Relaxed structures from a DFT study of interstitial Cr in SiO2 (P3221)

They can include metastable forms and reference structures, such as a clean host or a free molecule. Learned potentials proposed many of the starting structures, and made any amorphous part.

A periodic cell (CrO48Si24, charge -2, atomic moments summing to 3.1 μB), relaxed in r2SCAN with forces of up to 0.11 eV/Å left:
73
Lattice="-4.9196 -8.521 0 -9.8392 0 0 0 0 -10.8317" pbc="T T T"
Si -8.593 -6.438 -10.717
Si -10.806 -1.888 -10.735
Si -5.913 -1.845 -10.681
O -12.017 -6.259 -10.355
O -7.126 -6.204 -10.108
O -9.39 -1.476 -10.092
O -4.421 -1.774 -10.025
O -4.618 -6.803 -9.68
O -9.564 -6.999 -9.569
O -1.95 -2.433 -9.567
O -6.952 -2.391 -9.537
Si -11.079 -6.658 -9.097
Si -6.024 -6.535 -8.951
Si -8.436 -2.157 -8.973
Si -3.413 -2.272 -8.888
O -9.118 -3.57 -8.6
O -11.627 -7.929 -8.298
O -3.945 -3.652 -8.285
O -6.46 -7.875 -8.172
O -10.938 -5.39 -8.107
O -5.914 -5.313 -7.924
O -3.321 -1.185 -7.687
O -8.43 -1.236 -7.649
Si -9.9 -4.363 -7.431
Si -4.873 -4.337 -7.133
Si -2.342 -0.104 -6.989
Si -7.537 -0.018 -7.047
O -8.699 -5.073 -6.606
O -10.791 -3.379 -6.518
O -13.374 -7.429 -6.401
O -5.83 -3.199 -6.448
O -8.142 -7.592 -6.138
O -3.903 -5.043 -6.118
O -1.294 -0.848 -6.015
O -6.47 -0.672 -6.022
Si -8.751 -6.247 -5.489
Si -5.913 -2.02 -5.354
Si -10.78 -2.276 -5.342
Si -3.862 -6.455 -5.075
O -10.29 -6.372 -5.11
O -5.497 -6.192 -4.778
O -4.43 -1.739 -4.772
O -9.332 -2.329 -4.663
O -7.927 -5.868 -4.152
O -12.518 -5.743 -4.178
O -2.043 -2.583 -4.205
O -6.832 -2.428 -4.086
O -13.735 -7.821 -4.004
Si -11.065 -6.265 -3.616
Si -3.496 -2.321 -3.592
Si -6.478 -6.27 -3.541
Si -8.303 -2.355 -3.412
O -6.624 -7.755 -2.885
O -4.149 -3.608 -2.904
O -10.656 -4.848 -2.835
Si -13.006 -8.131 -2.584
O -8.446 -3.651 -2.476
O -8.61 -1.176 -2.378
O -3.408 -1.189 -2.428
O -6.075 -5.28 -2.326
Cr -10.705 -8.001 -2.015
Si -2.534 -0.014 -1.767
Si -9.758 -4.186 -1.721
Si -5.067 -4.182 -1.705
O -13.783 -7.314 -1.343
O -8.559 -7.532 -1.101
O -10.644 -3.02 -1.028
O -5.89 -3 -1.004
O -4.121 -4.846 -0.568
O -1.607 -0.568 -0.581
O -9.219 -5.106 -0.505
O -6.283 -0.428 -0.387
Si -3.695 -6.345 -0.101

A periodic cell (CrO48Si24, charge -2, atomic moments summing to 3.2 μB), relaxed in r2SCAN with forces of up to 0.18 eV/Å left:
73
Lattice="-4.9196 -8.521 0 -9.8392 0 0 0 0 -10.8317" pbc="T T T"
Cr -4.756 -7.959 -10.675
Si -1.479 -2.097 -10.721
O -11.838 -6.003 -10.246
O -7.129 -5.979 -10.24
O -4.822 -1.452 -10.195
Si -3.672 -5.97 -10.122
O -7.336 -2.364 -10.003
O -9.88 -1.779 -10.037
O -9.504 -6.787 -9.747
O -2.538 -2.536 -9.608
Si -6.218 -6.9 -9.143
Si -8.637 -2.248 -9.085
Si -10.93 -6.549 -9.047
Si -4.027 -2.22 -9.002
O -7.258 -8.079 -8.58
O -3.763 -5.471 -8.572
O -4.938 -3.448 -8.642
O -8.974 -3.654 -8.374
O -11.407 -7.942 -8.35
O -8.497 -1.095 -7.98
O -6.136 -5.886 -7.84
O -10.761 -5.483 -7.838
Si -4.969 -4.743 -7.564
O -3.824 -1.376 -7.629
Si -9.844 -4.348 -7.188
Si -7.395 -0.167 -7.236
Si -2.839 -0.167 -7.204
O -6.001 -3.765 -6.555
O -10.751 -3.211 -6.496
O -13.123 -7.642 -6.339
O -8.54 -7.586 -6.338
O -6.514 -1.142 -6.318
O -1.647 -0.727 -6.251
O -4.022 -5.058 -6.207
O -8.923 -5.005 -6.044
Si -6.138 -2.548 -5.581
Si -13.339 -6.332 -5.427
Si -10.981 -2.022 -5.435
Si -8.461 -6.36 -5.304
O -11.91 -5.933 -4.784
O -4.819 -2.167 -4.704
O -9.621 -1.663 -4.657
O -7.019 -6.109 -4.645
O -7.335 -2.952 -4.536
O -2.237 -2.477 -4.348
O -4.523 -6.772 -4.243
O -9.51 -6.789 -4.137
Si -8.346 -2.004 -3.725
Si -10.872 -6.12 -3.58
Si -3.669 -2.391 -3.621
Si -5.944 -6.576 -3.523
O -7.484 -0.682 -3.416
O -10.435 -4.656 -3.059
O -6.553 -7.967 -2.943
O -3.913 -3.754 -2.796
O -3.627 -1.137 -2.579
O -11.527 -6.965 -2.393
O -8.85 -2.732 -2.356
O -5.838 -5.467 -2.343
Si -12.397 -8.297 -2.055
Si -2.694 -0.024 -1.876
Si -9.839 -3.885 -1.789
O -13.89 -8.104 -1.632
Si -4.928 -4.309 -1.644
O -8.495 -7.35 -1.269
O -5.901 -3.077 -1.225
O -11.092 -3.227 -1.006
O -6.588 -0.553 -0.946
O -9.062 -4.857 -0.774
O -1.864 -0.713 -0.647
O -4.079 -4.746 -0.372
Si -6.161 -1.878 -0.173
Si -8.548 -6.235 -0.083

A periodic cell (CrO48Si24, charge -1, atomic moments summing to 3.9 μB), relaxed in r2SCAN with forces of up to 0.19 eV/Å left:
73
Lattice="-4.9196 -8.521 0 -9.8392 0 0 0 0 -10.8317" pbc="T T T"
Si -10.856 -2.057 -10.803
Si -8.434 -6.311 -10.697
Si -6.001 -1.87 -10.613
O -11.948 -6.18 -10.369
O -9.389 -1.802 -10.204
O -6.974 -6.165 -10.067
O -4.46 -1.747 -10.08
O -4.511 -6.92 -9.71
O -9.499 -6.8 -9.6
O -2.003 -2.448 -9.593
O -6.944 -2.47 -9.423
Si -11.02 -6.551 -9.095
Si -5.898 -6.629 -8.947
Si -3.467 -2.257 -8.931
Si -8.457 -2.211 -8.941
O -3.991 -3.654 -8.361
O -6.409 -7.997 -8.265
O -11.484 -7.854 -8.289
O -9.032 -3.568 -8.283
O -11.011 -5.277 -8.094
O -5.772 -5.487 -7.837
O -8.52 -1.038 -7.834
O -3.394 -1.167 -7.727
Si -10.1 -4.238 -7.277
Si -4.826 -4.354 -7.163
Si -12.442 -8.484 -7.142
Si -2.448 -0.027 -7.09
O -11.026 -3.115 -6.574
O -13.289 -7.328 -6.462
O -8.24 -7.344 -6.48
O -5.847 -3.26 -6.523
O -9.266 -4.97 -6.11
O -3.79 -4.921 -6.115
O -6.56 -0.753 -6.104
O -1.565 -0.635 -5.883
Si -8.826 -6.329 -5.381
Si -5.98 -2.091 -5.437
Si -10.937 -2.078 -5.337
Si -3.749 -6.346 -5.149
O -9.434 -2.026 -4.781
O -4.527 -1.784 -4.776
O -10.095 -7.013 -4.663
O -5.344 -6.093 -4.737
O -12.291 -5.693 -4.305
O -7.815 -5.952 -4.197
O -6.947 -2.573 -4.232
O -13.592 -7.735 -4.068
O -2.077 -2.499 -4.11
Si -6.373 -6.257 -3.552
Si -8.397 -2.319 -3.576
Si -3.568 -2.237 -3.565
Si -11.165 -6.538 -3.518
O -6.472 -7.744 -2.873
O -8.837 -3.638 -2.791
O -4.13 -3.507 -2.772
Si -12.929 -8.075 -2.648
O -8.358 -1.148 -2.47
O -3.533 -0.964 -2.515
O -10.552 -5.517 -2.408
O -6.084 -5.229 -2.338
Cr -10.5 -8.358 -1.953
Si -7.382 -8.486 -1.787
Si -9.783 -4.311 -1.697
Si -5.1 -4.155 -1.644
O -13.6 -7.273 -1.395
O -8.401 -7.445 -1.052
O -10.824 -3.244 -1.072
O -5.985 -3.01 -0.96
O -1.55 -0.723 -0.717
O -8.876 -4.902 -0.495
O -4.169 -4.869 -0.53
O -6.467 -0.463 -0.294
Si -13.457 -6.334 -0.097

A periodic cell (CrO48Si24, charge -1, atomic moments summing to 3.9 μB), relaxed in r2SCAN with forces of up to 0.23 eV/Å left:
73
Lattice="-4.9196 -8.521 0 -9.8392 0 0 0 0 -10.8317" pbc="T T T"
Si -10.826 -1.969 -10.756
Si -8.522 -6.375 -10.709
Si -5.905 -1.855 -10.664
O -11.971 -6.196 -10.301
O -7.032 -6.223 -10.152
O -9.365 -1.629 -10.179
O -4.381 -1.795 -10.081
O -4.56 -6.88 -9.684
O -9.514 -6.902 -9.565
O -1.925 -2.484 -9.549
O -6.92 -2.389 -9.503
Si -11.024 -6.597 -9.045
Si -5.977 -6.596 -8.973
Si -8.421 -2.168 -8.972
Si -3.407 -2.309 -8.918
O -9.04 -3.567 -8.458
O -3.94 -3.714 -8.371
O -11.534 -7.884 -8.242
O -6.474 -7.933 -8.228
O -10.922 -5.344 -8.03
O -5.898 -5.385 -7.929
O -3.348 -1.231 -7.704
O -8.467 -1.127 -7.741
Si -9.933 -4.289 -7.328
Si -4.883 -4.34 -7.208
Si -12.459 -8.502 -7.063
Si -2.418 -0.086 -7.043
O -5.826 -3.154 -6.609
O -10.857 -3.252 -6.506
O -13.365 -7.375 -6.412
O -8.255 -7.526 -6.292
O -8.87 -4.985 -6.323
O -3.936 -4.98 -6.124
O -6.564 -0.698 -5.981
O -1.42 -0.733 -5.955
Si -8.82 -6.311 -5.407
Si -5.932 -2.07 -5.431
Si -10.835 -2.153 -5.326
Si -3.905 -6.38 -5.128
O -10.323 -6.643 -4.948
O -5.545 -6.193 -4.815
O -4.466 -1.783 -4.796
O -9.361 -2.101 -4.7
O -12.56 -5.642 -4.201
O -6.855 -2.636 -4.224
O -7.98 -6.051 -4.054
O -2.032 -2.533 -4.137
O -13.746 -7.75 -4.024
Si -11.237 -6.348 -3.621
Si -3.521 -2.277 -3.586
Si -6.467 -6.303 -3.526
Si -8.283 -2.356 -3.528
O -6.495 -7.771 -2.81
O -4.113 -3.554 -2.832
Si -12.976 -8.046 -2.656
O -8.664 -3.637 -2.654
O -10.663 -5.249 -2.564
O -8.227 -1.141 -2.476
O -3.493 -1.052 -2.494
O -6.073 -5.247 -2.366
Cr -10.556 -8.068 -1.976
Si -7.435 -8.516 -1.754
Si -9.791 -4.239 -1.698
Si -5.075 -4.173 -1.689
O -13.6 -7.321 -1.332
O -8.529 -7.477 -1.103
O -10.746 -3.09 -1.084
O -5.928 -3.001 -1.002
O -4.151 -4.88 -0.559
O -1.631 -0.642 -0.589
O -9.054 -4.987 -0.472
O -6.281 -0.422 -0.351
Si -13.473 -6.336 -0.066

A periodic cell (CrO108Si54, charge -2, atomic moments summing to 3.2 μB), relaxed in r2SCAN with forces of up to 0.18 eV/Å left:
163
Lattice="7.3794 -4.2605 -10.8317 0 8.521 -10.8317 7.3794 4.2605 10.8317" pbc="T T T"
O 8.758 5.251 -17.247
O 5.739 3.579 -16.916
Si 6.281 2.208 -16.258
O 7.711 2.522 -15.588
O 7.686 6.081 -15.012
Si 8.687 1.971 -14.425
Si 11.164 6.233 -14.438
Si 6.193 6.258 -14.439
O 10.596 4.843 -13.855
O 8.094 0.636 -13.767
O 5.691 4.876 -13.793
O 6.22 7.376 -13.261
O 8.758 3.088 -13.249
O 11.274 7.286 -13.22
Si 9.687 4.255 -12.659
Si 7.145 -0.021 -12.644
Si 4.701 4.287 -12.647
O 6.175 1.115 -12.024
O 3.78 5.434 -12.013
O 8.76 5.425 -12.039
O 5.611 3.611 -11.49
O 10.633 3.705 -11.472
O 8.059 -0.611 -11.443
O 13.121 7.939 -11.405
O 8.046 7.824 -11.329
O 3.479 8 -11.159
Si 8.537 -2.088 -10.94
Si 6.139 2.227 -10.86
Si 3.838 6.527 -10.787
Si 8.724 6.458 -10.8
O 7.621 2.449 -10.256
O 5.396 6.488 -10.284
O 10.207 6.764 -10.248
O 10.116 1.757 -9.773
O 7.629 -2.532 -9.662
O 5.164 1.723 -9.676
O 12.675 6.025 -9.673
O 7.836 5.849 -9.595
O 2.869 5.937 -9.605
Si 8.662 1.99 -9.112
Si 6.326 6.09 -9.051
Si 11.205 6.252 -9.073
Si 6.182 -2.25 -9.028
Si 3.703 1.98 -9.029
Si 1.401 6.199 -8.992
O 10.635 4.875 -8.463
O 8.053 9.179 -8.497
O 8.2 0.616 -8.411
O 5.753 4.748 -8.394
O 3.196 9.195 -8.292
O 13.027 9.18 -8.335
O 8.724 3.15 -7.988
O 6.265 -1.087 -7.909
O 3.829 3.072 -7.855
O 6.351 7.257 -7.932
O 11.223 7.35 -7.889
O 1.468 7.283 -7.785
Si 9.664 4.276 -7.323
Si 7.204 8.475 -7.32
Si 7.266 -0.008 -7.248
Si 4.771 4.214 -7.231
Si 12.137 8.479 -7.188
Si 2.358 8.454 -7.14
O 13.766 5.339 -6.557
O 3.838 5.37 -6.61
O 8.752 5.421 -6.641
O 6.168 9.495 -6.633
O 11.229 1.1 -6.478
O 6.436 1.16 -6.543
O 11.172 9.542 -6.47
O 3.253 -0.722 -6.21
O 10.574 3.62 -6.171
O 8.255 7.946 -6.213
O 8.189 -0.731 -6.144
O 0.928 3.518 -6.139
O 5.764 3.648 -6.096
O 3.377 7.86 -6.033
Si 8.775 6.592 -5.522
Si 3.741 -2.012 -5.415
Si 8.697 -2.041 -5.377
Si 5.878 2.182 -5.425
Si 10.755 2.207 -5.415
Si 3.8 6.433 -5.397
O 4.463 1.692 -4.917
O 10.265 6.79 -4.939
O 7.679 10.784 -4.933
O 5.226 -1.773 -4.801
O 9.342 1.726 -4.81
O 5.272 6.534 -4.755
O 10.147 -1.726 -4.737
O 2.254 2.805 -4.315
O 7.821 6.216 -4.281
O 5.216 10.237 -4.283
O 6.902 2.345 -4.186
O 11.722 2.443 -4.169
O 2.762 6.027 -4.238
O 12.648 6.004 -4.246
O 10.141 10.4 -4.197
Si 11.166 6.297 -3.684
Si 8.331 1.962 -3.585
Si 13.2 2.066 -3.63
Si 3.594 2.222 -3.569
Si 6.372 6.374 -3.594
Si 8.625 10.505 -3.638
O 4.236 3.7 -3.134
O 10.558 4.953 -3.051
O 13.056 0.594 -2.951
O 8.289 9.063 -2.991
O 8.19 0.58 -2.752
Si 1.695 0.316 -2.576
O 8.791 3.109 -2.559
O 6.231 5.126 -2.606
O 6.216 7.646 -2.615
O 13.584 3.113 -2.458
O 11.167 7.424 -2.53
O 8.416 11.554 -2.446
Cr 3.915 0.559 -1.874
Si 9.699 4.252 -1.887
Si 4.944 4.43 -1.932
Si 12.178 -0.044 -1.767
Si 7.269 8.583 -1.843
Si 7.172 -0.075 -1.693
O 0.934 1.165 -1.326
O 3.929 5.51 -1.263
O 6.404 9.749 -1.16
O 6.13 1.021 -1.083
O 11.177 1.059 -1.138
O 8.776 5.334 -1.142
O 10.67 3.603 -0.774
O 5.514 3.537 -0.71
O 8.094 7.818 -0.689
Si 6.103 2.243 0.009
Si 11.112 2.241 -0.042
Si 8.652 6.475 -0.009
Si 3.788 6.559 -0.048
Si 6.336 10.828 0.034
O 2.661 2.333 0.504
O 7.596 2.516 0.547
O 12.551 2.481 0.636
O 5.218 6.797 0.641
O 10.1 6.779 0.634
O 7.773 11.049 0.712
O 10.056 1.825 1.108
O 7.644 5.963 1.143
O 5.15 1.803 1.225
Si 8.595 2.057 1.745
Si 3.632 2.004 1.756
Si 6.206 6.271 1.814
O 5.622 4.896 2.425
O 10.514 4.863 2.399
O 8.187 9.085 2.414
O 3.661 3.225 2.835
O 8.637 3.153 2.918
O 6.291 7.387 2.951
Si 4.695 4.237 3.569
Si 9.606 4.269 3.615
Si 7.337 8.426 3.643
O 8.741 5.38 4.329
O 5.634 3.479 4.636
Si 6.188 2.137 5.327
Si 8.423 6.316 5.682
O 6.762 6.416 5.939
O 8.474 4.974 6.798

A periodic cell (CrO48Si24, charge -2, net moment 4 μB), relaxed in HSE06:
73
Lattice="-4.9196 -8.521 0 -9.8392 0 0 0 0 -10.8317" pbc="T T T"
Si -8.597 -6.439 -10.721
Si -10.814 -1.898 -10.736
Si -5.92 -1.861 -10.68
O -12.033 -6.262 -10.342
O -7.144 -6.192 -10.091
O -9.404 -1.486 -10.091
O -4.437 -1.789 -10.014
O -4.638 -6.796 -9.684
O -9.579 -6.997 -9.588
O -1.964 -2.431 -9.573
O -6.967 -2.401 -9.547
Si -11.082 -6.65 -9.096
Si -8.442 -2.155 -8.976
Si -6.033 -6.518 -8.947
Si -3.419 -2.266 -8.884
O -9.116 -3.564 -8.589
O -11.613 -7.917 -8.286
O -3.929 -3.64 -8.258
O -6.459 -7.853 -8.161
O -10.93 -5.382 -8.114
O -5.906 -5.292 -7.934
O -8.424 -1.223 -7.665
O -3.318 -1.167 -7.699
Si -9.893 -4.365 -7.428
Si -4.861 -4.341 -7.124
Si -2.34 -0.098 -6.994
Si -7.526 -0.02 -7.05
O -8.693 -5.086 -6.615
O -10.784 -3.388 -6.514
O -13.36 -7.447 -6.385
O -5.819 -3.211 -6.431
O -8.14 -7.601 -6.131
O -3.898 -5.065 -6.124
O -1.299 -0.855 -6.027
O -6.461 -0.684 -6.034
Si -8.737 -6.249 -5.49
Si -5.922 -2.027 -5.351
Si -10.792 -2.278 -5.349
Si -3.848 -6.465 -5.068
O -10.268 -6.373 -5.107
O -5.481 -6.199 -4.78
O -4.451 -1.73 -4.754
O -9.353 -2.318 -4.659
O -7.907 -5.865 -4.162
O -12.496 -5.752 -4.192
O -2.062 -2.583 -4.223
O -6.856 -2.417 -4.093
O -13.732 -7.813 -3.988
Si -11.045 -6.262 -3.622
Si -3.501 -2.308 -3.592
Si -6.463 -6.268 -3.548
Si -8.323 -2.345 -3.414
O -6.62 -7.743 -2.88
O -4.137 -3.594 -2.893
O -10.661 -4.841 -2.838
Si -13.01 -8.132 -2.571
O -8.458 -3.642 -2.481
O -8.62 -1.175 -2.378
O -3.4 -1.17 -2.441
O -6.063 -5.269 -2.342
Cr -10.709 -7.994 -2.001
Si -2.524 -0.008 -1.768
Si -9.761 -4.186 -1.725
Si -5.058 -4.184 -1.707
O -13.79 -7.325 -1.326
O -8.551 -7.54 -1.094
O -10.65 -3.034 -1.019
O -5.886 -3.017 -0.997
O -4.113 -4.855 -0.58
O -1.603 -0.58 -0.592
O -9.218 -5.117 -0.523
O -6.286 -0.455 -0.4
Si -3.705 -6.348 -0.097

A periodic cell (CrO48Si24, charge -1, net moment 3 μB), relaxed in HSE06 with forces of up to 0.11 eV/Å left:
73
Lattice="-4.9196 -8.521 0 -9.8392 0 0 0 0 -10.8317" pbc="T T T"
Si -8.381 -6.203 -10.775
Si -6.226 -2.175 -10.806
Si -1.172 -1.993 -10.773
Cr -13.439 -8.25 -10.493
O -11.688 -5.67 -10.446
O -6.928 -6.039 -10.124
O -4.786 -1.838 -10.148
O -9.587 -1.725 -10.009
O -2.264 -2.448 -9.69
O -9.435 -6.639 -9.621
O -7.172 -2.784 -9.631
O -4.632 -7.171 -9.303
Si -10.965 -6.37 -9.181
Si -3.727 -2.309 -9.02
Si -6.042 -6.655 -8.895
Si -8.544 -2.368 -8.918
O -11.621 -7.783 -8.664
O -4.136 -3.731 -8.4
O -6.89 -7.912 -8.323
O -9.16 -3.651 -8.216
O -11.021 -5.42 -7.877
O -8.305 -1.165 -7.885
O -3.709 -1.222 -7.825
O -5.978 -5.499 -7.742
Si -12.307 -8.469 -7.347
Si -4.998 -4.359 -7.184
Si -2.816 -0.054 -7.153
Si -10.138 -4.319 -7.115
O -8.654 -7.458 -6.466
O -13.231 -7.45 -6.547
O -11.124 -3.195 -6.526
O -5.88 -3.183 -6.516
O -6.297 -0.592 -6.352
O -3.986 -4.945 -6.069
O -9.249 -4.961 -5.951
O -1.829 -0.689 -6.038
Si -5.957 -1.927 -5.508
Si -13.402 -6.346 -5.38
Si -1.26 -2.046 -5.391
Si -8.717 -6.344 -5.293
O -9.59 -1.851 -4.895
O -4.551 -1.69 -4.761
O -7.232 -6.037 -4.724
O -12.021 -6.198 -4.603
O -4.767 -6.839 -4.434
O -7.079 -2.262 -4.413
O -9.651 -6.865 -4.134
O -2.158 -2.491 -4.131
Si -6.14 -6.561 -3.664
Si -8.505 -2.023 -3.712
Si -3.636 -2.227 -3.547
Si -11.077 -6.581 -3.301
O -6.631 -7.94 -2.983
O -4.223 -3.611 -2.992
O -8.819 -3.309 -2.797
O -8.524 -0.689 -2.836
O -11.108 -8.099 -2.641
O -5.957 -5.478 -2.483
O -10.567 -5.24 -2.52
O -3.54 -1.17 -2.331
O -12.663 -6.47 -2.176
Si -7.514 -8.516 -1.766
Si -12.535 -8.292 -1.82
Si -5.074 -4.312 -1.813
Si -9.738 -4.136 -1.764
O -6.073 -3.229 -1.17
O -8.382 -7.355 -1.078
O -10.773 -3.107 -1.059
O -8.806 -4.799 -0.617
O -4.117 -4.838 -0.634
O -1.605 -0.611 -0.636
Si -12.989 -6.168 -0.544
O -6.998 -0.88 -0.53

A periodic cell (CrO48Si24, charge +4, net moment 2 μB), relaxed in DD-RSH-CAM:
73
Lattice="-4.9196 -8.521 0 -9.8392 0 0 0 0 -10.8317" pbc="T T T"
Si -8.717 -6.132 -10.793
O -2.839 -2.52 -10.392
Cr -5.144 -8.419 -10.064
O -12.149 -5.995 -10.131
O -7.35 -5.82 -10.011
O -7.557 -2.703 -10.023
O -4.903 -6.539 -9.838
O -5.187 -1.753 -9.764
O -9.818 -1.739 -9.751
O -9.728 -6.732 -9.745
Si -3.828 -2.249 -9.134
Si -11.121 -6.535 -9.014
Si -6.269 -6.183 -8.944
Si -8.541 -2.497 -8.827
O -11.666 -7.926 -8.476
O -6.403 -7.792 -8.53
O -4.042 -3.603 -8.346
O -9.142 -3.799 -8.232
O -3.2 -1.121 -8.223
O -11.064 -5.469 -7.852
O -6.012 -5.159 -7.809
O -8.23 -1.349 -7.807
Si -2.461 -0.041 -7.347
Si -7.392 -0.108 -7.198
Si -10.128 -4.428 -7.11
Si -4.876 -4.21 -7.123
O -8.355 -7.51 -6.68
O -13.363 -7.646 -6.536
O -10.98 -3.244 -6.488
O -5.562 -3.073 -6.265
O -1.486 -0.695 -6.295
O -3.948 -5.102 -6.229
O -6.303 -0.61 -6.164
O -9.246 -5.154 -6.021
Si -13.416 -6.448 -5.48
Si -10.894 -2.012 -5.489
Si -8.633 -6.494 -5.44
Si -5.849 -1.854 -5.281
O -9.431 -1.85 -4.906
O -12.003 -6.264 -4.799
O -7.2 -6.156 -4.846
O -4.681 -6.767 -4.379
O -4.52 -1.45 -4.447
O -9.605 -7.042 -4.272
O -2.052 -2.252 -4.252
O -6.952 -2.234 -4.207
Si -6.09 -6.423 -3.768
Si -8.449 -2.124 -3.688
Si -10.986 -6.518 -3.619
Si -3.445 -2.163 -3.554
O -6.54 -7.729 -2.912
O -3.986 -3.48 -2.903
O -8.803 -3.446 -2.884
O -10.741 -5.172 -2.815
O -5.998 -5.197 -2.755
O -8.57 -0.897 -2.648
O -11.662 -7.507 -2.536
O -3.02 -1.291 -2.059
Si -4.995 -4.28 -1.961
Si -9.889 -4.151 -1.983
Si -7.603 -0.042 -1.753
Si -7.383 -8.24 -1.731
O -10.883 -2.996 -1.427
O -4.014 -5.209 -1.1
O -8.396 -7.292 -1.047
O -5.762 -3.32 -0.969
Si -2.065 -2.035 -0.809
O -6.654 -0.898 -0.839
O -9.224 -4.844 -0.71
O -13.562 -7.836 -0.592
O -1.507 -0.456 -0.544
Si -3.636 -6.265 -0.046
Si -6.272 -2.179 -0.001

A periodic cell (CrO48Si24, charge +3, net moment 3 μB), relaxed in DD-RSH-CAM with forces of up to 0.12 eV/Å left:
73
Lattice="-4.9196 -8.521 0 -9.8392 0 0 0 0 -10.8317" pbc="T T T"
O -12.096 -5.959 -10.168
O -9.731 -1.916 -10.088
O -4.731 -1.798 -10.078
O -7.255 -5.8 -9.985
Cr -4.943 -8.518 -9.95
O -2.346 -2.721 -9.929
O -9.642 -6.712 -9.81
O -4.803 -6.602 -9.805
O -7.183 -2.562 -9.743
Si -10.987 -6.354 -9.068
Si -3.642 -2.328 -9.066
Si -8.516 -2.259 -8.999
Si -6.19 -6.271 -8.949
O -6.389 -7.872 -8.559
O -8.549 -0.688 -8.461
O -11.462 -7.655 -8.302
O -4.14 -3.626 -8.312
O -10.811 -5.126 -8.094
O -3.282 -1.153 -8.07
O -8.924 -3.349 -7.98
O -5.963 -5.331 -7.739
Si -12.496 -8.366 -7.351
Si -2.455 -0.031 -7.343
Si -9.963 -4.226 -7.1
Si -5.003 -4.197 -7.098
O -8.31 -7.435 -6.732
O -13.491 -7.34 -6.686
O -10.937 -3.207 -6.395
O -5.884 -3.074 -6.434
O -6.83 -0.754 -6.308
O -1.471 -0.643 -6.282
O -9.14 -5.097 -6.072
O -4.079 -4.877 -6.02
Si -8.635 -6.478 -5.465
Si -3.683 -6.305 -5.453
Si -1.19 -1.96 -5.414
Si -6.143 -1.892 -5.401
O -12.09 -6.196 -4.798
O -7.276 -6.281 -4.687
O -9.646 -1.709 -4.688
O -4.798 -1.469 -4.637
O -9.727 -7.053 -4.436
O -4.735 -6.81 -4.385
O -2.346 -2.239 -4.377
O -7.162 -2.318 -4.267
Si -11.067 -6.624 -3.668
Si -6.116 -6.555 -3.655
Si -8.598 -2.216 -3.617
Si -3.709 -2.044 -3.605
O -8.993 -3.644 -3.052
O -4.211 -3.426 -2.998
O -6.391 -7.87 -2.78
O -11.754 -7.764 -2.762
O -6.021 -5.304 -2.679
O -10.805 -5.442 -2.637
O -8.572 -1.182 -2.381
O -3.389 -1.085 -2.337
Si -9.92 -4.322 -1.973
Si -5.04 -4.293 -1.971
Si -7.377 -8.487 -1.724
Si -7.576 -0.155 -1.719
O -10.876 -3.183 -1.333
O -4.008 -5.178 -1.091
O -8.212 -7.372 -0.997
O -5.88 -3.388 -0.976
O -9.06 -4.896 -0.759
O -6.538 -0.862 -0.77
O -13.468 -7.834 -0.607
O -1.471 -0.645 -0.508
Si -13.434 -6.263 -0.07
Si -11.111 -2.247 -0.122
Si -8.56 -6.192 -0.003
Si -6.067 -2.162 -0.001

A periodic cell (CrO48Si24, charge +2, net moment 4 μB), relaxed in DD-RSH-CAM:
73
Lattice="-4.9196 -8.521 0 -9.8392 0 0 0 0 -10.8317" pbc="T T T"
Si -8.506 -6.267 -10.82
Si -6.031 -2.1 -10.825
O -11.995 -5.928 -10.133
O -7.15 -5.858 -10.074
O -9.606 -1.991 -10.11
O -4.64 -1.816 -10.124
Cr -9.666 -0.002 -9.919
O -2.231 -2.673 -9.77
O -9.559 -6.711 -9.716
O -4.685 -6.535 -9.727
O -7.076 -2.599 -9.71
Si -10.951 -6.425 -9.016
Si -6.121 -6.257 -8.96
Si -8.45 -2.375 -8.987
Si -3.586 -2.261 -9.022
O -11.496 -7.769 -8.364
O -6.404 -7.757 -8.42
O -4.093 -3.535 -8.232
O -8.453 -0.943 -8.211
O -8.89 -3.597 -8.128
O -3.312 -1.042 -8.045
O -10.825 -5.296 -7.913
O -5.974 -5.229 -7.8
Si -12.44 -8.465 -7.293
Si -7.369 -8.474 -7.291
Si -9.921 -4.281 -7.095
Si -4.99 -4.182 -7.089
O -13.426 -7.406 -6.641
O -8.312 -7.386 -6.635
O -10.826 -3.137 -6.482
O -5.89 -3.097 -6.383
O -6.687 -0.695 -6.188
O -1.51 -0.622 -6.206
O -9.085 -5.018 -5.971
O -4.08 -4.936 -6.04
Si -8.555 -6.404 -5.39
Si -13.479 -6.338 -5.44
Si -1.131 -1.959 -5.418
Si -6.087 -1.912 -5.344
O -12.038 -6.191 -4.798
O -9.589 -1.707 -4.674
O -7.179 -6.184 -4.638
O -4.704 -1.534 -4.649
O -9.629 -6.996 -4.363
O -2.255 -2.346 -4.37
O -4.672 -6.821 -4.334
O -7.114 -2.334 -4.21
Si -11.009 -6.613 -3.665
Si -6.053 -6.568 -3.59
Si -8.556 -2.188 -3.568
Si -3.632 -2.125 -3.619
O -8.992 -3.592 -2.967
O -4.161 -3.511 -3.038
O -6.428 -7.904 -2.798
O -11.608 -7.829 -2.818
O -10.809 -5.425 -2.63
O -5.91 -5.386 -2.531
O -8.506 -1.119 -2.367
O -3.392 -1.141 -2.376
Si -9.906 -4.344 -1.921
Si -5.002 -4.245 -1.916
Si -7.522 -0.061 -1.714
Si -2.45 -0.053 -1.718
O -10.888 -3.294 -1.211
O -5.904 -3.225 -1.101
O -8.235 -7.486 -0.965
O -3.975 -4.931 -0.88
O -13.375 -7.584 -0.796
O -9.013 -4.993 -0.777
O -6.578 -0.755 -0.642
O -1.488 -0.77 -0.586
Si -13.371 -6.152 -0.021
Si -11.04 -2.27 -0.049
